DFT results

According to DFT (LDA), Ge2N2O [Cmc21] (-1% uniaxial strain along [010]) has a computed smallest direct gap of 3.086 eV.

At the GW (G0W0 from r2SCAN) level, BaSr3Mg2As4 [Cm, monoclinic] shows a computed smallest direct gap of 1.828 eV.

At the DFT-HSE06 level, Mg4STe3 [R3m, rhombohedral] shows a computed smallest direct gap of 2.659 eV and a hole mass (harmonic mean over directions) of 0.490 m_e.

At the HLE17 level, calcium monoaluminate [P2_1/m, monoclinic] (+1.6% biaxial (001) strain at constant perpendicular cell length) shows a computed smallest direct gap of 6.338 eV.

According to DD-RSH-CAM, BeO [F-43m] (+1% biaxial strain in the (110) plane) has a computed smallest direct gap of 11.38 eV. When unstrained BeO (wurtzite, P63mc) is measured, the band gap is 10.6 eV.

At the DFT-PBEsol level, KBe4As3 [P4/mmm, tetragonal] shows a computed smallest direct gap of 0.809 eV.

At the SCAN+rVV10 level, MgTl2SiSe4 [I-42m] (on the lattice of MgTl2SiTe4) shows a computed smallest direct gap of 1.120 eV.

At the GW (G0W0 from PBE) level, CdGa4P4Se [R3m, rhombohedral] (-1% uniaxial strain parallel to [0001]) shows a computed smallest direct gap of 2.118 eV.

According to revPBE0, cubic zinc monoselenide (+1% (110) biaxial strain) has a computed smallest direct gap of 3.051 eV. Experimentally, unstrained ZnSe (zincblende, F-43m) has a band gap of 2.7 eV (298 K).

According to DD-RSH-CAM, Rb2PbSe2O8 [R-3m, rhombohedral] has a computed smallest direct gap of 7.564 eV.

At the HISS level, MgPb2Zn2Se5 [I-4m2, tetragonal] shows a computed smallest direct gap of 1.793 eV.

At the HISS level, silicon monophosphide [R3m, rhombohedral] (keeping the GeP lattice) shows a computed smallest direct gap of 2.702 eV. Experimentally, unstrained SiP (Cmc21) has a band gap of 1.71 eV.